Simulation summary

| Formula | Symmetry | Case | observed | Theory | Remark | Result |
|---|---|---|---|---|---|---|
| intermetallic FePt2Hg(110) slab | No. 123 | thickness t = 8.1 Å | - | DFT-LDA | doubtful | spin polarisation in the vicinity of the Fermi level -60.57 % |
| CuPt-ordered Ga2PAs | - | - | GaP0.5As0.5 (alloy, F-43m): band gap = 2.05 eV | SCAN | - | calculated widest DOS gap near the Fermi level EF 1.354 eV; calculated highest occupied to lowest unoccupied eigenvalue gap 1.354 eV |
| intermetallic CoFe(010) slab | No. 11 | thickness t = 12.0 Å | - | DFT (PBEsol) | - | N(E) within ~0.2 eV of EF 0.933 states/eV per atom; spin polarisation in the vicinity of the Fermi level -68.63 %; largest atomic spin magnetic moment 2.864 μ_B |
| NbWS2Te2 | No. 156 | - | - | r2SCAN+rVV10 | doubtful: the average over energy may be far from the value at the Fermi level itself, and can even change the other way | N(E) within ~0.4 eV of EF 0.434 states/eV per atom |
| calcium beryllium germanide CaBe2Ge2 | No. 129 | - | - | SCAN | - | N(E) within ~0.4 eV of EF 0.151 states/eV per atom |
| SnGeSi(100) slab | No. 12 | d_slab = 18.7 Å, hydrogen termination | - | DFT (PBEsol) | - | distance between the slab's top and bottom atomic planes, not counting H 16.37 Å; closest contact distance among atoms other than hydrogen 2.391 Å |
| intermetallic PdNiAl3 | No. 156 | - | - | revPBE | - | N(E) within ~0.4 eV of EF 0.259 states/eV per atom |
| zinc-blende InP | No. 216 | - | band gap = 1.35 eV (300 K) | HSE06@PBE | - | calculated Eg^dir 1.077 eV |
| Si3Ge2Sn | No. 156 | - | - | DFT (PBEsol) | - | unit cell dimension a 4.021 Å; c 9.912 Å; ρ 4.166 g/cm³; mean nearest-neighbour distance 2.430 Å; closest contact distance among atoms other than hydrogen 2.355 Å |
| pyrite-type OsSe2(001) slab | - | thickness t = 5.9 Å | - | r2SCAN meta-GGA | - | VBM depth below vacuum 4.9 eV |
| MnP-type CrP(100) slab | No. 62 | thickness t = 5.3 Å | - | optB88-vdW | doubtful | N(E) within ~0.2 eV of EF 1.062 states/eV per atom |
| molybdenum phosphide MoP | No. 194 | (10-10) surface, thickness t = 8.3 Å | - | DFT (PBE) | doubtful: it includes the strain energy of another functional's geometry | surface energy γ 1.5 J/m2 |
| β-GaS | P63/mmc | sheet, 3 layers | bulk GaS (P63/mmc): smallest direct gap = 2.92 eV (modulated reflectance at room temperature) | HSE06@PBE | - | calculated Eg^dir 2.809 eV |
| fcc Ru(001) slab | - | thickness t = 13.1 Å | Ru (P63/mmc): work function = 5.52 eV ((001) face, macroscopic work function) | DFT-LDA | - | electron work function 5.3 eV |
| nickel cobalt sulfide NiCo2S4 | No. 141 | platinum atom occupying a nickel lattice site, 1/4 substitution | - | r2SCAN meta-GGA | - | N(E) within ~0.4 eV of EF 0.486 states/eV per atom |
| Pd4Si3Ge | No. 6 | - | - | DFT (PBEsol) | - | mean atomic volume 15 Å^3/atom |
| SiGe(11-20) slab | No. 166 | d_slab = 5.9 Å, hydrogen termination | - | PET-OMAD-S (machine-learned potential) | - | surface energy γ relative to the bulk crystal and gas-phase H2 0.214 J/m2 |
| Ti2GeSi3(100) slab | No. 5 | thickness t = 4.2 Å | - | DFT (PBE) | - | N(E) within ~0.2 eV of EF 0.630 states/eV per atom |
| Be4Se3S | No. 215 | - | - | PW91 | - | calculated E_gap 2.6 eV |
| NaCl-type LuS(110) slab | - | thickness t = 11.3 Å | - | DFT (PBEsol) | - | mean nearest-neighbour distance 2.615 Å; height difference between the highest and lowest nuclei in the film 9.557 Å; closest atom–atom distance 2.551 Å |
| tetrarooseveltite (BiAsO4) | - | (001) surface, thickness t = 8.7 Å | - | BLYP | doubtful: it includes the strain energy of another functional's geometry | surface energy γ 0.3 J/m2 |
| Bi2Sb2SeSTe4 | - | isolated sheet | - | DFT-LDA | doubtful: it includes the strain energy of another functional's geometry | alloy formation energy referenced to the corresponding BiSbSeTe2 and BiSbSTe2 sheets 1.064 meV/atom |
| copper iridium sulfide CuIr2S4 | No. 141 | - | - | DFT (PBE) | doubtful | N(E) within ~0.4 eV of EF 0.508 states/eV per atom |
| Ga4Te3Se | No. 156 | - | - | PBE+D3(BJ) | - | unit cell dimension a 4.014 Å; c 16.45 Å |
| Ta3WMo2 | Amm2 | neutral Ta-on-Mo antisite (14-fold site), 36-atom cell | - | r2SCAN meta-GGA | - | maximum atomic displacement in the host lattice 0.038 Å |
| WMoS2Te2 | Cm | Al substituting for Mo, 1 in 6 | - | r2SCAN+rVV10 | - | calculated widest DOS gap near the Fermi level EF 0.349 eV; calculated highest occupied to lowest unoccupied eigenvalue gap 0.000 eV |
| rutile TiO2(100) slab | - | thickness t = 13.8 Å | bulk TiO2 (rutile, P42/mnm): smallest direct gap = 3.2 eV | HSEsol | - | calculated Eg^dir 3.696 eV |
| CuS2 | Pa-3 | - | - | r2SCAN meta-GGA | - | N(E) within ~0.4 eV of EF 0.472 states/eV per atom |
| rock-salt AgCl(001) slab | - | thickness t = 8.4 Å | AgCl (Fm-3m): electron affinity = 3 eV | DFT-LDA | - | CBM depth below vacuum 5.1 eV |
| chromium niobium carbide CrNbC2 | No. 187 | - | - | DFT (PBE) | - | N(E) within ~0.2 eV of EF 0.584 states/eV per atom; Fermi-surface average of vF 2.994 10⁵ m/s |
| intermetallic Be2MnCo | No. 225 | aluminum atom occupying a cobalt lattice site, 1/8 substitution | - | DFT (PBEsol) | - | unit cell dimension a 5.279 Å; mean dopant-site bond length (CN = 8) 2.392 Å; relative variation of the volume per atom 1.863 % |
| BN | - | (110) film, about 8 Å thick | - | HSE06 hybrid DFT | - | calculated Eg^dir 4.565 eV |